With r2SCAN meta-GGA, we obtain for CuCrS2(11-20) (space group R3m) (6.9 Å film) a conduction band minimum below the vacuum level of 5.01 eV.
Calculations on the (101) surface of ScMo2Ga4 (space group I4/mmm) (4.1 Å film) with DFT (PBEsol) yield a mean distance to the closest neighbouring atom of 2.576 Å, a slab thickness between the outermost nuclei of 2.541 Å and a separation of the closest pair of atoms of 2.247 Å.
Calculations on InAl3As2Sb2 (space group Pm) with PET-OMAD-S (machine-learned potential) yield a polycrystalline shear modulus in the Voigt-Reuss-Hill approximation of 27.11 GPa, a polycrystalline Young's modulus (Hill) of 69.93 GPa and a frequency of the highest optical mode at Γ in the computed cell of 344.8 1/cm.
Calculations on thortveitite-type In2Si2O7 with DFT (PBEsol) yield a mass per unit volume of 4.981 g/cm3, a mean distance to the closest neighbouring atom of 1.724 Å, a cell length a of 6.634 Å, a lattice constant b of 8.659 Å, a c of 4.731 Å and a cell angle beta (conventional cell) of 102.6 °. Experimentally, In2Si2O7 (C2/m) has a density of 5112 kg/m³ and a = 6.626, b = 8.604, c = 4.707 Å (single crystal, 300 K, single-crystal X-ray diffraction, on the paper's own axes).